Computed values

We ran r²SCAN on tetragonal Ca1 Ni2 Si3 (No. 99) and found that its volume per atom is 15.0 Å3/atom.
We ran r2SCANh on cubic Br6 Cs2 Po1 (No. 225) and found that its calculated E_gap is 3.40 eV.
When ZnCo4S5 (Cmc21) is calculated with r2SCAN+rVV10, the magnetic moment per atom is 0.00 Bohr magnetons per atom.
We ran r²SCAN on Mg3Ir3Ga2 (R3m) and found that its magnetic moment per atom is 0.00 Bohr magnetons per atom.
When L21 Cu2MnAl is calculated with r²SCAN, the elastic shear modulus is 54 GPa and the Young's modulus E is 142 GPa. When it is measured, the shear modulus is 50.9 GPa (300 K, Hill average of the elastic constants measured by Michelutti et al.) and the Young's modulus is 132.2 GPa (300 K, Hill average of the elastic constants measured by Michelutti et al.).
When hexagonal Li1 Tl2 (No. 193) (no spin) is calculated with r²SCAN, the volume per atom is 25.6 Å3/atom.
When Eu(N3)F (Cmcm) is calculated with r²SCAN, the enthalpy of formation is -1.30 eV atom⁻¹.
We ran PBEsol on tetragonal Al2 Fe4 Mn1 Si1 (No. 123) and found that its volume per atom is 10.8 Å3/atom.